DFT results

CdI2-type VCl2 [No. 164] by optB86b-vdW (remark: in its own antiferromagnetic order) → net magnetic moment 0.00 μB per atom
Co2FeSi [Fm-3m] by rVV10 → formation energy -0.29 eV per atom [lab value: formation enthalpy -154 kJ/mol (powder, 298 K, high-temperature direct synthesis calorimetry)]